First-principles data

DFT (PBE) gives Zr2CN (C2/m) (+2.4% biaxial strain in the (001) plane) a maximum first-shell Zr–neighbour separation r$_{max}$ of 2.413 Å and a relative change in the (001) interplanar spacing of -1.159 %.

SCAN gives TaYLa$_{2}$O$_{7}$ (Cmmm, No. 65) a harmonic mean of the directional hole effective masses of 2.043 m_e.

MEAM (force field) predicts that MnFe (P4/nmm) (+1.5% biaxial strain in the (001) plane, other dimensions held) has a strain energy of 5.285 meV/atom and a mean in-plane stress (negative in compression) of 4.517 GPa.

WC predicts that cadmium selenide (P$\bar{6}$m2, No. 187) has a calculated energy gap of 0.00 eV. In the lab, CdSe (α, P63mc) shows a band gap of 1.74 eV (298 K).

PBEsol0 gives In$_{2}$PCl (P$\bar{6}$m2, No. 187) (pressure: 8 GPa) a calculated energy gap of 0.00 eV.

MACE-MPA-0 (machine-learned potential) gives Cu$_{2}$AgBr$_{3}$ (Cmcm, No. 63) (remark: without LO-TO splitting) an ω$_{max}$(Γ) of 207 cm^-1.

DFT (r2SCAN) predicts that PbGe3Se4 (Cm) has an effective mass of electrons of 0.16 m_e.

PET-OMat-S (machine-learned potential) predicts that hexagonal InNi$_{2}$ (P6$_{3}$/mmc, No. 194) (pressure: 4 GPa) has an atomic volume of 13.6 Å³ per atom. Measurements on InNi2 (P63/mmc) at ambient pressure find a volume of 12.97 Å³/atom (diffraction).

DFT (PBEsol) gives a sheet of AgF a DOS near E$_{F}$ (about ±0.2 eV) of 0.428 states/eV per atom and a mean in-plane stiffness (2D Young's modulus) of 17.85 N/m.

PET-OMat-S (machine-learned potential) gives wurtzite indium antimonide a G$_{VRH}$ of 19.16 GPa, a VRH Young's modulus of 49.56 GPa, a C$_{11}$ of 66.75 GPa, a C$_{12}$ of 30.22 GPa, a C$_{13}$ of 21.15 GPa and a C$_{33}$ of 80.88 GPa. In the lab, InSb (F-43m) shows a shear modulus of 23 GPa (isotropic average). In the lab, InSb (zincblende, F-43m) shows a Young's modulus of 61.9 GPa (isotropic polycrystal average).

RPBE predicts that AgBSi (P6$_{3}$/mmc, No. 194) has a DOS near E$_{F}$ (about ±0.2 eV) of 0.145 states/eV per atom.

PET-OMAD-S (machine-learned potential) gives V$_{4}$CP$_{2}$ (P$\bar{6}$2m, No. 189) (ε_[11$\bar{2}$0] = -3%, uniaxial) (remark: doubtful: the cell isn't fully relaxed) a strain energy of 9.347 meV/atom and a uniaxial stress (tension positive) of -8.705 GPa.

PBE+D3(BJ) predicts that PtHfS$_{2}$Se$_{2}$ (P2/m, No. 10) has a G$_{VRH}$ of 21.86 GPa, a VRH Young's modulus of 55.13 GPa and a harmonic mean of the directional hole effective masses of 0.497 m_e.

MACE-MPA-0 (machine-learned potential) predicts that Cr$_{2}$CuS$_{2}$Te$_{2}$ (Cm, No. 8) has a G$_{VRH}$ of 26.17 GPa, a VRH Young's modulus of 69.13 GPa, a Poisson's ratio (Hill) of 0.321, a polycrystalline longitudinal sound velocity of 4.240 km s⁻¹, a polycrystalline transverse sound velocity of 2.179 km s⁻¹ and a Debye temperature from elastic constants of 263.5 K.

DFT-LDA predicts that ScLaTe$_{3}$ (P3m1, No. 156) (at the lattice parameters of LaAlTe$_{3}$) has a calculated energy gap of 0.84 eV.

DFT (PBEsol) predicts that Al$_{3}$PAsSb (P3m1, No. 156) has a C$_{13}$ of 36.48 GPa, a C$_{33}$ of 134.8 GPa, a C$_{44}$ of 31.40 GPa, a Poisson's ratio (Hill) of 0.272, an empirically estimated Vickers hardness of 5.491 GPa and a polycrystalline longitudinal sound velocity of 5.721 km s⁻¹.

EAM (force field) predicts that NiCo$_{5}$ (P2/m, No. 10) (under biaxial strain of +1.5% in the (001) plane) has an atomic volume of 11.8 Å³ per atom.

PBE+D3 gives Al$_{4}$PSb$_{3}$ (Pmm2, No. 25) (under biaxial strain of +1% in the (001) plane) an atomic volume of 27.4 Å³ per atom.

DFT (PBE) gives Sc2Ag5Al (R-3m) (-2% uniaxial strain along [11-20]) a DOS near E$_{F}$ (about ±0.2 eV) of 0.610 states/eV per atom, a strain energy of 1.043 meV/atom and a uniaxial stress (tension positive) of -0.743 GPa.

DFT (PBEsol) gives YScIn2N4 (Pmmm) (+2% uniaxial strain along [001]) a lowest zone-centre optic mode frequency (negative when imaginary) of 104.6 cm^-1.

DFT (PBE) predicts that Mn$_{3}$Cu$_{9}$Tb$_{2}$P$_{7}$ (Pm, No. 6) has a lattice constant a of 9.525 Å, a lattice parameter b of 3.782 Å, a c of 9.539 Å and a β angle of the conventional unit cell of 119.9 deg.

DFT (PBE) predicts that Al$_{2}$SiO$_{5}$ (C2/c, No. 15) has an atomic volume of 8.7 Å³ per atom. When Al2SiO5 (P-1) is measured, the volume is 9.19 Å³/atom (diffraction).

DFT (PBEsol) gives LaYSc2O6 (P-3m1) (-1.5% biaxial strain in the (0001) plane) a calculated minimum direct energy gap of 3.207 eV.

GFN1-xTB (tight binding) gives fcc Ir (Fm-3m) (+1.5% biaxial strain in the (111) plane) an atomic volume of 15.5 Å³ per atom. Measurements on unstrained Ir (Fm-3m) find a volume of 14.15 Å³/atom (diffraction).

DFT (PBE) gives a two-dimensional structure of arsenic triselenide an E$_{vac}$ − E$_{CBM}$ of 3.36 eV.

DFT (PBEsol) predicts that Pt2AgCu5 (Cmmm) (+1.5% biaxial strain in the (010) plane) has a maximum first-shell Ag–neighbour separation r$_{max}$ of 2.745 Å and a relative change in the (010) interplanar spacing of -2.116 %.

RPBE gives MgMn$_{2}$SbBi (P3m1, No. 156) (remark: doubtful: it includes the strain energy of another functional's geometry) a formation energy of 0.38 eV per atom.

DFT (r2SCAN) predicts that Co (Fm-3m) has a magnetic moment of 1.83 μ_B/atom. As measured, Co (Fm-3m) has a saturation moment per atom of 1.7 μB (fcc, approximate value).

optB88-vdW predicts that GeSc$_{4}$Te$_{7}$ (P$\bar{3}$m1, No. 164) has an effective mass of electrons of 0.63 m_e.

MACE-MPA-0 (machine-learned potential) gives MoTiN$_{2}$ (P$\bar{3}$m1, No. 164) a G$_{VRH}$ of 164.7 GPa, a VRH Young's modulus of 428.7 GPa, a C$_{11}$ of 578.5 GPa, a C$_{12}$ of 233.1 GPa, a C$_{13}$ of 230.6 GPa and a C$_{33}$ of 709.3 GPa.

DFT (PBEsol) predicts that YPb3 (Pm-3m) (on the lattice of CaPb3) (remark: doubtful) has a DOS near E$_{F}$ (about ±0.2 eV) of 0.554 states/eV per atom and a mean carrier speed at the Fermi energy of 5.955 10⁵ m/s.

PBE+D3(BJ) predicts that germanium carbide (P6$_{3}$/mmc, No. 194) has an atomic volume of 17.6 Å³ per atom.